{"formula": "monoclinic HNiRbSe2", "sg": "P2_1/m", "xc": "r2SCAN+rVV10", "volume [Å³ per atom]": 24.0}
{"formula": "monoclinic Ba2F5IMn", "sg": "P2_1/m", "xc": "r2SCAN", "volume [Å³ per atom]": 20.3}
{"formula": "Sc2Ni", "sg": "I4/mcm", "xc": "PBE", "density [g/cm³]": 4.28, "energy above competing phases [meV/atom]": 61, "cohesive energy [eV/atom]": 4.64, "states at Fermi level [per eV per atom]": 1.91}
{"formula": "orthorhombic ClCs2F6Nb", "sg": "Fmm2", "xc": "HSE06", "computed band gap [eV]": 4.87}
{"formula": "LiSrScF6", "sg": "C2", "xc": "r2SCAN", "net magnetic moment [μB per atom]": 0.00}
{"formula": "CsHSO4", "sg": "P21", "xc": "r2SCAN", "formation energy [eV per atom]": -1.68, "observed": "CsHSO4 (P21/c): formation enthalpy -1158.1 kJ/mol, or -1.7147 eV/atom (298 K)"}
{"formula": "hexagonal Cs5F15Pb3", "sg": "P6_3mc", "xc": "HSE06", "computed least direct gap [eV]": 2.80}
{"formula": "triclinic CsSn2Te6Tl", "sg": "P1", "case": "temperature: 200", "xc": "Boltzmann equation in r2SCAN", "mean lattice thermal conductivity at 200 K by the Boltzmann equation in r2SCAN [W/(m K)]": 0.20, "lattice thermal conductivity in its worst direction at 200 K by the Boltzmann equation in r2SCAN [W/(m K)]": 0.17, "ratio of the best direction's lattice thermal conductivity to the worst's at 200 K by the Boltzmann equation in r2SCAN": 1.44, "mean width of the phonons, as a share of their frequency, at 200 K by the Boltzmann equation in r2SCAN [%]": 4.9, "share of the lattice thermal conductivity that is tunnelling between modes at 200 K by the Boltzmann equation in r2SCAN [%]": 28}
{"formula": "BaNbO2N", "sg": "Pmc21", "xc": "PBE", "density [g/cm³]": 6.19, "energy above competing phases [meV/atom]": -34, "cohesive energy [eV/atom]": 6.35}
{"formula": "NiTeO3", "sg": "Pnma", "xc": "r2SCAN+U", "density [g/cm³]": 6.63, "energy above competing phases [meV/atom]": 44}
{"formula": "La6MgZr6F44", "sg": "F-43m", "xc": "PBE0", "net magnetic moment [μB per atom]": 0.00}
{"formula": "tetragonal CdLa2O2Se2", "sg": "P4_2/nmc", "xc": "r2SCAN+rVV10", "share of O p in the valence edge [%]": 7}
{"formula": "cubic Li4MgS3", "sg": "P-43m", "xc": "r2SCAN+rVV10", "computed gap's slope with the logarithm of the volume [eV]": 2.49, "gap's slope with pressure [meV per GPa]": -68.8, "computed least direct gap's slope with the logarithm of the volume [eV]": 2.29}
{"formula": "FeF3", "sg": "I4/mcm", "xc": "r2SCAN+U", "volume [Å³ per atom]": 13.9, "observed": "FeF3 (R-3c): volume 12.98 Å³/atom (diffraction)"}
{"formula": "rhombohedral LiLuMgSe3", "sg": "R3m", "xc": "r2SCAN+rVV10", "volume [Å³ per atom]": 23.2}
{"formula": "hexagonal BNi4Tm", "sg": "P6/mmm", "xc": "PBE", "density [g/cm³]": 9.36, "energy above competing phases [meV/atom]": -32, "states at Fermi level [per eV per atom]": 0.41}
{"formula": "triclinic Ba5PdSn4", "sg": "P-1", "xc": "r2SCAN", "volume [Å³ per atom]": 38.6}
{"formula": "rhombohedral HgO2Sr", "sg": "R-3m", "xc": "HSEsol", "net magnetic moment [μB per atom]": 0.00}
{"formula": "orthorhombic BaCuLaTe3", "sg": "Cmcm", "xc": "HSEsol", "net magnetic moment [μB per atom]": 0.00}
{"formula": "orthorhombic As2Au3Cs3", "sg": "Cmcm", "xc": "r2SCAN", "formation energy [eV per atom]": -0.60}
{"formula": "rhombohedral FNaRaSe", "sg": "R-3m", "xc": "HSE06", "net magnetic moment [μB per atom]": 0.00}
{"formula": "EuRh3B2", "sg": "P6/mmm", "xc": "PBE", "density [g/cm³]": 9.89, "energy above competing phases [meV/atom]": -11, "cohesive energy [eV/atom]": 5.89, "states at Fermi level [per eV per atom]": 0.53}
{"formula": "hexagonal HgPtY", "sg": "P-62m", "xc": "r2SCAN", "density [g/cm³]": 12.47, "energy above competing phases [meV/atom]": -28, "cohesive energy [eV/atom]": 4.35, "states at Fermi level [per eV per atom]": 0.82}
{"formula": "orthorhombic Ni3O6Sr", "sg": "Cmcm", "case": "element: Ni", "xc": "a learned potential, harmonic, on a structure that the potential relaxed and DFT didn't", "lowest optical phonon at Γ (negative if imaginary) by a learned potential [cm⁻¹]": 50, "highest phonon at Γ without the LO shift by a learned potential [cm⁻¹]": 672, "lowest phonon among the waves that double the cell (negative if imaginary) by a learned potential [cm⁻¹]": 33, "most imaginary phonon (negative, or 0 if there is none) by a learned potential [cm⁻¹]": 0, "top of the phonon spectrum by a learned potential [cm⁻¹]": 672, "mean phonon frequency by a learned potential [cm⁻¹]": 401}